Computed values

crystal & space group & theory & volume [Å³/atom] & experiment \\
\hline
tetragonal Sc$_{6}$AlSn & P4/mmm, #123 & r²SCAN & 22.5 & - \\
orthorhombic La$_{2}$Co$_{2}$Cu & Immm, #71 & r²SCAN & 19.9 & - \\
RbTlZn2Cl8 & P-1 & r2SCAN+rVV10 & 27.0 & - \\
tetragonal LiAgCl$_{2}$ & I$\bar{4}$2d, #122 & r²SCAN & 23.2 & - \\
monoclinic CeZnB$_{5}$O$_{10}$ & P2$_{1}$/c, #14 & r2SCAN+U & 9.3 & volume = 9.29 Å³/atom (diffraction) \\
triclinic C$_{12}$H$_{16}$Cl$_{4}$N$_{2}$O$_{6}$Pd & P$\bar{1}$, #2 & r2SCAN+rVV10 & 10.7 & volume = 11.31 Å³/atom (173 K, diffraction) \\
monoclinic La$_{4}$FeAu & C2/c, #15 & r²SCAN & 29.9 & - \\
Rb3SmCl6 & P2_1/c & r2SCAN+rVV10 & 33.7 & - \\
triclinic RbAg$_{2}$ThCl$_{8}$ & P$\bar{1}$, #2 & r2SCAN+rVV10 & 28.6 & - \\
trigonal Ag$_{2}$Zn & P$\bar{3}$m1, #164 & r²SCAN & 16.2 & - \\
monoclinic CuInW$_{2}$O$_{8}$ & C2/c, #15 & r²SCAN & 11.6 & volume = 11.68 Å³/atom (diffraction) \\
monoclinic KCdSbSe$_{3}$ & P2$_{1}$/m, #11 & r2SCAN+rVV10 & 30.3 & - \\
orthorhombic EuBrCl & Pnma, #62 & r2SCAN+rVV10 & 26.2 & - \\
tetragonal MgRuSn & P4/nmm, #129 & r²SCAN & 19.9 & - \\
Tl3IrCl6 & P21/c & r2SCAN+rVV10 & 27.4 & - \\
tetragonal Y$_{5}$Ag$_{2}$Te & I4/mcm, #140 & r²SCAN & 27.1 & - \\
monoclinic Sc$_{7}$Ru$_{3}$ & C2/m, #12 & r²SCAN & 19.3 & - \\
Rb2CaUTe4 & P2/m & r2SCAN+rVV10 & 38.0 & - \\
orthorhombic Ba$_{5}$IrSb$_{2}$ & Pnma, #62 & r2SCAN+rVV10 & 38.1 & - \\
orthorhombic La$_{3}$Zn$_{9}$Ga$_{2}$ & Immm, #71 & r²SCAN & 19.6 & - \\
monoclinic Li$_{5}$ReO$_{5}$ & C2/m, #12 & r²SCAN & 9.3 & - \\
monoclinic NaAlTeS & Cc, #9 & r2SCAN+rVV10 & 26.9 & - \\
orthorhombic Rb$_{2}$CoBr$_{4}$ & Pnma, #62 & r2SCAN+U+rVV10 & 34.1 & volume = 35.46 Å³/atom (293 K, diffraction) \\
monoclinic CuMgV$_{2}$O$_{7}$ & P2/c, #13 & r²SCAN & 12.3 & - \\